Calculations on HfN₄Zr₃ [Cmmm] with PBE yield a lattice parameter a of 6.485 Å, a unit-cell edge length b of 9.169 Å, a c-axis lattice parameter of 3.239 Å, a ρ of 8.762 g/cm3, a mean nearest-neighbour (NN) spacing of 2.276 Å and a mean N–neighbor distance (6 nearest neighbors) of 2.292 Å.
Calculations on Cu substituting for Zn (site 3 of 3) in Mg2Zn3O5 [Cm] (1 in 9) with LDA yield a lattice parameter a of 10.55 Å, a unit-cell edge length b of 3.200 Å, a c-axis lattice parameter of 7.804 Å, an average distance from the dopant site to its 4 nearest neighbors of 1.957 Å and a relative change in volume per atom of -0.193 %.
Calculations on a sheet of Sn2PtSSe5 with PBEsol yield a lattice parameter a of 3.741 Å, a unit-cell edge length b of 19.31 Å and a thickness excluding van der Waals radii of 3.226 Å.
With PBE, we obtain for kieserite-type MgH2SeO5 [C2/c] a lattice parameter a of 6.995 Å, a unit-cell edge length b of 8.300 Å, a c-axis lattice parameter of 7.755 Å, a ρ of 3.038 g/cm3, a mean nearest-neighbour (NN) spacing of 1.487 Å and a conventional unit cell angle β of 115.9 °.
With PBE, we obtain for a 2D sheet of Bi₂SbScSe₂Te₄ a lattice parameter a of 4.238 Å, a unit-cell edge length b of 7.418 Å and a thickness excluding van der Waals radii of 7.276 Å.
With PBEsol, we obtain for the point defect Hf_Ti in half-Heusler PtSnTi [F4̄3m] (1 in 8) a lattice parameter a of 6.175 Å, an average distance from the dopant site to its 4 nearest neighbors of 2.696 Å and a relative change in volume per atom of 1.001 %.
Calculations on tin carbide [P6₃mc] with PBEsol yield a lattice parameter a of 3.553 Å and a c-axis lattice parameter of 17.42 Å.
Calculations on AgAl₆Co₃Ru₂ [P3̄m1] with PBE yield a lattice parameter a of 4.191 Å and a c-axis lattice parameter of 10.32 Å.
Calculations on PdCoOSe [R3m] with PBE yield a lattice parameter a of 3.173 Å, a c-axis lattice parameter of 20.00 Å, a ρ of 7.437 g/cm3, a mean nearest-neighbour (NN) spacing of 2.086 Å and a min. internuclear distance of 2.010 Å.
With PBEsol, we obtain for Mn₃Sn₂V₃ [P6̄m2] a lattice parameter a of 5.496 Å, a c-axis lattice parameter of 4.307 Å, a ρ of 8.182 g/cm3, a mean nearest-neighbour (NN) spacing of 2.532 Å and a mean V–neighbor distance (12 nearest neighbors) of 2.699 Å.
With PBE, we obtain for trigonal Te [P3121] a lattice parameter a of 4.490 Å, a c-axis lattice parameter of 5.961 Å, a ρ of 6.107 g/cm3, a mean nearest-neighbour (NN) spacing of 2.902 Å and a min. internuclear distance of 2.902 Å. Experimentally, it has a = 4.456, c = 5.927 Å (A8, 298 K) and a density of 6.23 g/cm³ (A8, X-ray).
With PBEsol, we obtain for Cr3Si-type trimolybdenum silicide a lattice parameter a of 4.863 Å. As measured, it has a = 4.89 Å.
Calculations on the point defect Bi_Ge (site 3 of 5) in GeSi [R3m] (1 in 20) with PBEsol yield a lattice parameter a of 3.954 Å, a c-axis lattice parameter of 48.24 Å, an average distance from the dopant site to its 4 nearest neighbors of 2.645 Å and a relative change in volume per atom of 1.486 %.
With PBEsol, we obtain for the point defect Mn_Ir in Al₃Ir [Pm3̄m] (1 in 8) a lattice parameter a of 3.844 Å, an average distance from the dopant site to its 12 nearest neighbors of 2.710 Å and a relative change in volume per atom of -0.132 %.
Calculations on CdMg₄O₅ [Immm] with LDA yield a lattice parameter a of 3.006 Å, a unit-cell edge length b of 4.311 Å, a c-axis lattice parameter of 15.22 Å, a ρ of 4.877 g/cm3, a mean nearest-neighbour (NN) spacing of 2.079 Å and a min. internuclear distance of 2.036 Å.
Calculations on NiPS3 [C2/m] with rev-vdW-DF2 yield a lattice parameter a of 5.785 Å, a unit-cell edge length b of 10.02 Å and a c-axis lattice parameter of 6.534 Å. Experiment gives it a = 5.812 Å (on the paper's own axes).
With PBEsol, we obtain for the point defect Ge_Sb (6-fold site) in calcium diantimonide [P2₁/m] (1 in 16) a lattice parameter a of 4.538 Å, a unit-cell edge length b of 4.256 Å, a c-axis lattice parameter of 8.637 Å, an average distance from the dopant site to its 6 nearest neighbors of 3.021 Å and a relative change in volume per atom of -1.003 %.
With PBE+D3(BJ), we obtain for Ga₈S₃Se₅ [P3m1] a lattice parameter a of 3.703 Å and a c-axis lattice parameter of 31.37 Å.
Calculations on HfMoSe₃Te [P3m1] with rev-vdW-DF2 yield a lattice parameter a of 3.478 Å and a c-axis lattice parameter of 13.43 Å.
With PBEsol, we obtain for β-tin nitride [P6₃/m] a lattice parameter a of 8.830 Å, a c-axis lattice parameter of 3.434 Å, a ρ of 5.904 g/cm3, a mean nearest-neighbour (NN) spacing of 2.029 Å and a min. internuclear distance of 2.024 Å. As measured, Sn3N4 (γ, spinel, Fd-3m) has a density of 7.42 g/cm³.
Calculations on vanadium incorporated on the Mo sublattice in MoSe₃TeW [P3m1] (1 in 4) with rev-vdW-DF2 yield a lattice parameter a of 3.368 Å, a c-axis lattice parameter of 13.18 Å, an average distance from the dopant site to its 6 nearest neighbors of 2.578 Å and a relative change in volume per atom of -0.599 %.
With PBE+D3(BJ), we obtain for the point defect As_Te (6-fold site) in antimony(III) telluride [R3̄m] (8.33% As) a lattice parameter a of 4.210 Å, an average distance from the dopant site to its 6 nearest neighbors of 2.981 Å and a relative change in volume per atom of -3.219 %.
With PBEsol, we obtain for the point defect Sc_Ti (site 2 of 2) in C₆Si₃TaTi₂ [P3m1] (1 in 6) a lattice parameter a of 3.194 Å, a c-axis lattice parameter of 16.12 Å, an average distance from the dopant site to its 4 nearest neighbors of 2.150 Å and a relative change in volume per atom of 1.131 %.
Calculations on Ag₂CuSn [Pmn2₁] with PBE yield a lattice parameter a of 4.724 Å, a unit-cell edge length b of 5.094 Å, a c-axis lattice parameter of 5.941 Å, a ρ of 9.246 g/cm3, a mean nearest-neighbour (NN) spacing of 2.866 Å and a min. internuclear distance of 2.851 Å.
Calculations on Ge2SiN4 [I-42d] with PBE yield a lattice parameter a of 6.787 Å and a c-axis lattice parameter of 6.659 Å.
With PBE, we obtain for titanium aluminum carbide 312 MAX phase a lattice parameter a of 3.080 Å and a c-axis lattice parameter of 18.66 Å. In the lab, it shows a = 3.075, c = 18.578 Å.
With PBE, we obtain for ilmenite-type LiAsO3 [R-3] a lattice parameter a of 4.894 Å, a c-axis lattice parameter of 14.49 Å, a ρ of 4.305 g/cm3, a mean nearest-neighbour (NN) spacing of 1.887 Å and a mean As–neighbor distance (6 nearest neighbors) of 1.870 Å. Experimentally, LiAsO3 (R-3) has a = 4.808, c = 14.21 Å (trigonal). Experimentally, LiAsO3 (C2/c) has a density of 3.66 g/cm³ (single crystal, pycnometry).
Calculations on SnSeS [P1] with PBE+D3(BJ) yield a lattice parameter a of 6.490 Å, a unit-cell edge length b of 6.491 Å, a c-axis lattice parameter of 6.990 Å, a ρ of 5.302 g/cm3, a mean nearest-neighbour (NN) spacing of 2.624 Å and a mean layer spacing of 5.916 Å.
Calculations on the point defect Ir_Pt (site 2 of 2) in GePdPtSi [Pm] (1 in 8) with PBEsol yield a lattice parameter a of 5.667 Å, a unit-cell edge length b of 3.556 Å, a c-axis lattice parameter of 6.076 Å, an average distance from the dopant site to its 10 nearest neighbors of 2.676 Å and a relative change in volume per atom of -0.420 %.
Calculations on Pt₄STe₇ [P3] with r2SCAN+D3(BJ) yield a lattice parameter a of 7.957 Å and a c-axis lattice parameter of 5.282 Å.
Calculations on Au₂Cu [P3̄m1] with PBEsol yield a lattice parameter a of 2.832 Å and a c-axis lattice parameter of 6.632 Å.
With PBEsol, we obtain for the point defect C_N in alpha-H₂LiN [I4̄] (25% C) a lattice parameter a of 4.978 Å, a c-axis lattice parameter of 10.36 Å, an average distance from the dopant site to its 2 nearest neighbors of 1.122 Å and a relative change in volume per atom of 4.143 %.